Simulation summary

| formula | space group | case | method | calculated direct gap E_g,dir [eV] | observed |
|---|---|---|---|---|---|
| Mo3WS5Se3 | P3m1, No. 156 | +1.6% equibiaxial strain in (0001) | r²SCAN+rVV10 | 1.320 | - |
| wurtzite AlSb | - | - | PBEsol+D3(BJ) | 1.062 | AlSb (F-43m): smallest direct gap 2.22 eV (single crystal, 300 K, p-type, electroreflectance) |
| Li2PNbS6 | R3, No. 146 | +1% [1-100] uniaxial strain | PBE0@PBE | 2.352 | - |
| Cd2AsBr | P3m1, No. 156 | at the lattice parameters of Cd2AsI | PBEsol0 | 0.615 | - |
| WSTe | Pm, No. 6 | - | PBE0@PBE | 1.833 | - |
| La2Hf2O7 pyrochlore | - | - | B3LYP+D3(BJ)-ATM | 6.270 | - |
| NbAsO5 | P4/nmm | - | PBE0@PBE | 6.001 | - |
| BiSbTe3 | - | two-dimensional (2D) nanosheet, +1.5% in-plane biaxial strain | PBE+D3(BJ) | 0.974 | - |
| Hf3ZrO8 | P-4m2, No. 115 | under biaxial strain of -1.5% in the (100) plane, other dimensions fixed | PBE | 4.380 | - |
| MoSSe | - | sheet | revPBE | 1.501 | - |
| Sc2InAlO6 | R3, No. 146 | -1% equibiaxial strain in (0001) | SCAN | 4.128 | - |
| orthorhombic tridymite (SiO2) | C2221, No. 20 | - | GLLB-SC | 9.964 | SiO2 (P42/mnm): optical gap 8.75 eV (single crystal, 290 K, optical absorption threshold) |
| AlB2N2P | P-6m2, No. 187 | pressure: 1 GPa | PBE0 | 0.906 | - |
| K3CuCr2O8 | P-3m1, No. 164 | - | HSE06 | 2.257 | - |
| Ba2PbSnO6 | Fm-3m | at 6 GPa | HSE06 | 1.270 | - |
| defect chalcopyrite CdIn2Te4 | - | - | rSCAN | 1.300 | smallest direct gap 1.25 eV |
| LaYSc2O6 | Cm, No. 8 | +2.25% [100] uniaxial strain | PBEsol | 3.515 | - |
| In3GaP4 | Cm | +0.75% biaxial strain in the (001) plane | r2SCAN | 0.838 | In0.75Ga0.25P (P63mc): band gap 1.6 eV (nanostructure, 10 K, photoluminescence assigned to band-to-band emission) |
| HfZrO4 | P21 | +1.6% biaxial strain in the (100) plane | HSE06@PBE | 5.729 | - |
| hexagonal La2O3 | P-3m1, No. 164 | - | GW (G0W0 from PBE) | 5.613 | La2O3 (C-form, Ia-3): optical gap 5.6 eV (film, onset of strong absorption, UV absorption edge) |
| LiNbO3 | C2/m, No. 12 | +1% [010] uniaxial strain | LDA | 3.314 | unstrained LiNbO3 (R3c): smallest direct gap 4.3 eV (single crystal, 298 K, direct transition) |
| cubic GaN | - | - | HSE06 | 2.847 | band gap 3.28 eV (zincblende) |
| Mg3ZnSn2O8 | R-3m, No. 166 | +0.8% [0001] uniaxial strain | PBEsol | 1.216 | - |
| HfTi2SiO8 | Pm, No. 6 | +3% [010] uniaxial strain | GW (G0W0 from PBE) | 3.467 | - |